{"formula": "monoclinic Ga2S3", "sg": "Cc", "case": "at 2 GPa", "xc": "GGA-PBEsol", "volume [Å³ per atom]": 20.3, "measured": "Ga2S3 (Cc) at ambient pressure: volume = 21.34 Å³/atom (294 K, diffraction)"}
{"formula": "TiNiSi", "sg": "C2/m, monoclinic", "xc": "HSE", "volume [Å³ per atom]": 13.0, "measured": "TiNiSi (Pnma): volume = 13.19 Å³/atom (diffraction)"}
{"formula": "alpha-W2C", "sg": "P-3m1", "xc": "BEEF-vdW", "density of states within about 0.2 eV of the Fermi level [states/eV per atom]": 0.498, "mean Fermi velocity [10⁵ m/s]": 6.589}
{"formula": "RbLiCaTe2", "sg": "I-4m2, tetragonal", "xc": "optPBE-vdW", "mean electron mass [electron masses]": 0.61}
{"formula": "LaAuIn5", "sg": "P4/mmm", "xc": "HSE", "lowest optical phonon at the zone centre (negative if imaginary) [cm⁻¹]": 56.42}
{"formula": "BaAg2Si2", "sg": "I4/mmm, tetragonal", "case": "+2% biaxial strain in the (110) plane", "xc": "HSE", "remark": "without LO-TO splitting", "top optical phonon [cm⁻¹]": 356}
{"formula": "BaSrIrNiO6", "sg": "F-43m, cubic", "xc": "r²SCAN", "largest spin moment on one atom [μB]": 1.771}
{"formula": "Mo4Ir3Pt", "sg": "Fmm2, orthorhombic", "xc": "r²SCAN", "density of states within about 0.2 eV of the Fermi level [states/eV per atom]": 0.561}
{"formula": "ScZr2N3", "sg": "P-3m1, trigonal", "xc": "HISS+SOC", "density of states within about 0.2 eV of the Fermi level [states/eV per atom]": 0.212}
{"formula": "stannite-type Cu2HgSnTe4", "case": "+0.75% shear strain between [110] and [001]", "xc": "r²SCAN+D3(BJ)", "energy relative to the unstrained cell [meV/atom]": 0.145, "shear stress [GPa]": 0.207}
{"formula": "Y4Pd3PtBi4", "sg": "P-43m, cubic", "xc": "PET-OMat-S (machine-learned potential)", "bulk modulus [GPa]": 76}
{"formula": "D022 tantalum trialuminide", "case": "-1.5% biaxial strain in the (100) plane", "xc": "PET-OMat-S (machine-learned potential)", "energy relative to the unstrained cell [meV/atom]": 5.474, "mean in-plane stress, positive in tension [GPa]": -3.840}
{"formula": "La6CuAuGa4", "sg": "I4/mmm, tetragonal", "xc": "HISS", "density of states within about 0.4 eV of the Fermi level [states/eV per atom]": 0.614, "highest zone-centre vibration of the computed cell [cm⁻¹]": 157.5}
{"formula": "Sc3Ti2GaCo6", "sg": "Immm, orthorhombic", "xc": "PET-OMat-S (machine-learned potential)", "transverse speed of sound in a polycrystal [km/s]": 2.908, "elastic Debye temperature [K]": 403.6}
{"formula": "Li3As", "sg": "P63/mmc", "xc": "PET-OMat-S (machine-learned potential)", "volume [Å³ per atom]": 16.1, "measured": "volume = 16.27 Å³/atom (diffraction)"}
{"formula": "ordered Cs0.25Rb0.75HPo", "sg": "Imm2, orthorhombic", "xc": "PET-MAD-S 1.6 (machine-learned potential)", "volume [Å³ per atom]": 34.9}